Calculated properties

formula & space group & experiment & theory & result \\
\hline
Zr₂HfBC & C2/c, no. 15 & - & DFT-r2SCAN & density 7.879 g/cm³; mean distance to the nearest neighbour 2.330 Å; lattice constant a 5.857 Å; lattice constant b 10.03 Å; lattice constant c 5.836 Å; β of the conventional cell 109.3 ° \\
SnPb2Si5 & Cm & - & DFT-r2SCAN & density 5.319 g/cm³; mean distance to the nearest neighbour 2.465 Å; lattice constant a 13.96 Å; lattice constant b 4.189 Å; lattice constant c 7.289 Å; β of the conventional cell 99.34 ° \\
CuLa₃GeSe₇ & P6₃, no. 173 & a = 10.725, c = 6.133 Å (diffraction) & DFT-HSE06 & density 5.930 g/cm³; mean distance to the nearest neighbour 2.526 Å; lattice constant a 10.77 Å; lattice constant c 6.161 Å; mean distance from Ge to its 4 nearest neighbours 2.358 Å \\
W₅Ti & P3̄m1, no. 164 & - & DFT-r2SCAN & density 16.95 g/cm³; mean distance to the nearest neighbour 2.731 Å; lattice constant a 4.471 Å; lattice constant c 5.473 Å; mean distance from the Ti site to its 8 nearest neighbours 2.740 Å \\
CdGeSe₂ & P4/mmm, no. 123 & - & DFT-r2SCAN & density 6.302 g/cm³; mean distance to the nearest neighbour 2.824 Å; lattice constant a 3.994 Å; lattice constant c 5.665 Å; mean distance from the Ge site to its 6 nearest neighbours 2.827 Å \\
SnCdLi₂Br₆ & R3, no. 146 & - & DFT-PBEsol & density 4.505 g/cm³; mean distance to the nearest neighbour 2.717 Å; lattice constant a 6.961 Å; lattice constant c 19.09 Å; mean distance from the Li site to its 6 nearest neighbours 2.743 Å \\
Si₆SnC₂Ge₃ & Fmm2, no. 42 & - & DFT-r2SCAN & density 3.931 g/cm³; mean distance to the nearest neighbour 2.076 Å; lattice constant a 9.133 Å; lattice constant b 11.16 Å; lattice constant c 8.769 Å; mean distance from C to its 4 nearest neighbours 1.977 Å \\
Al₂Pt₂LaZn & P3̄m1, no. 164 & - & DFT-r2SCAN & density 9.435 g/cm³; mean distance to the nearest neighbour 2.670 Å; lattice constant a 4.309 Å; lattice constant c 7.098 Å; mean distance from the Zn site to its 12 nearest neighbours 2.811 Å \\
YBr2Cl & P1 & - & r2SCAN+D3(BJ) & density 3.527 g/cm³; mean distance to the nearest neighbour 2.718 Å; lattice constant a 6.960 Å; lattice constant b 7.024 Å; lattice constant c 7.470 Å; mean distance from the Y site to its 6 nearest neighbours 2.745 Å \\
KNaZrCl6 & I-4 & - & DFT-r2SCAN & density 2.462 g/cm³; mean distance to the nearest neighbour 2.609 Å; lattice constant a 7.018 Å; lattice constant c 10.02 Å; mean distance from K to its 8 nearest neighbours 3.359 Å; mean distance from Na to its 8 nearest neighbours 3.238 Å \\
L10 FePt & P4/mmm & a = 2.724, c = 3.72 Å (X-ray diffraction); FePt (tetraferroplatinum, tetragonal, P4/mmm): density = 15.16 g/cm³ & DFT-r2SCAN & density 14.99 g/cm³; mean distance to the nearest neighbour 2.685 Å; lattice constant a 2.728 Å; lattice constant c 3.734 Å; mean distance from the Fe site to its 12 nearest neighbours 2.699 Å \\
ZnYBa & P4/mmm, no. 123 & - & DFT-r2SCAN & density 4.833 g/cm³; mean distance to the nearest neighbour 3.262 Å; lattice constant a 3.778 Å; lattice constant c 14.04 Å; mean distance from the Y site to its 5 nearest neighbours 3.152 Å \\